Computed values

| Formula | Space group | System | lab value | Functional | Remark | Calculated least direct gap [eV] |
|---|---|---|---|---|---|---|
| Ga4SnS7 | Pc | - | band gap 3.1 eV (monoclinic) | LAK | - | 3.11 |
| bixbyite scandium oxide | - | on the r2SCAN structure | band gap 5.7 eV | QSGW | - | 7.90 |
| potassium trihydrogen selenite | Pbcn | on the r2SCAN+rVV10 structure | optical gap 4.9 eV (single crystal, 298 K, approximate value, optical absorption edge) | r2SCANh | - | 5.87 |
| sphalerite zinc telluride | - | on the r2SCAN+rVV10 structure | band gap 2.25 eV (sphalerite, at Γ) | LAK | - | 2.13 |
| Li2EuGeS4 | I-42m | on the r2SCAN structure | - | CAM-B3LYP | - | 5.31 |
| K2NiF4-type strontium orthotitanate | - | on the r2SCAN structure | - | mBJ | - | 3.02 |
| zinc-blende BP | F-43m | - | BP (F-43m): smallest direct gap 4.25 eV (film, photo- and electroreflectance) | r2SCAN0 | - | 5.10 |
| BaCuSeF | P4/nmm | on the r2SCAN structure | band gap 3.0 eV (optical measurement) | DD-r2SCANH with spin-orbit coupling | - | 2.94 |
| mullite-type Bi2Ga4O9 | - | - | band gap 2.75 eV (powder) | B3LYP | - | 4.76 |
| laurite (ruthenium disulfide) | - | on the r2SCAN structure | smallest direct gap 1.85 eV | PBE0 | - | 2.81 |
| samarium aluminate perovskite | - | - | - | PBE0 | 4f levels left out | 7.11 |
| Cu4O3 | I41/amd | - | Cu4O3 (paramelaconite, I41/amd): smallest direct gap 1.37 eV (film, 300 K, UV-Vis-NIR transmission and reflectance) | r2SCAN0 | - | 3.75 |
| β-sodium disulfide | P63/mmc | - | - | LAK | - | 1.88 |
| MgIn2S4 | Imma | on the r2SCAN structure | - | CAM-B3LYP | - | 4.58 |
| NaYbP2S6 | P-1 | - | - | r2SCANh | - | 0.66 |
| defect chalcopyrite mercury thiogallate | - | - | smallest direct gap 2.85 eV (single crystal, 300 K, approximate, onset of direct transitions, Schottky barrier photosensitivity spectrum) | B3LYP | - | 2.69 |
| alpha-SnSe | Pnma | - | smallest direct gap 1.05 eV (orthorhombic layered Pmcn, 300 K, polarised white-light reflection/transmission) | optB88-vdW | - | 0.90 |
| BaFeSi4O10 | P4/ncc | - | - | hybrid DFT (HSE06) | - | 4.37 |
| monoclinic germanium phosphide | - | on the r2SCAN+rVV10 structure | band gap 0.9 eV | G₀W₀@PBE | - | 1.27 |
| hexagonal lanthanum bromide | - | on the r2SCAN+rVV10 structure | band gap 5.9 eV | r2SCANh | - | 4.57 |
| lithium gallate | Pna21 | - | band gap 5.6 eV (orthorhombic) | r2SCAN0 | - | 6.32 |
| rock-salt SrS | Fm-3m | on the r2SCAN+rVV10 structure | smallest direct gap 4.83 eV (NaCl structure, 2 K, at X) | TASK | - | 4.43 |
| tetratitanium heptoxide | P-1 | - | - | HSEsol | - | 1.37 |
| rock salt potassium hydride | - | - | - | B3LYP | - | 4.99 |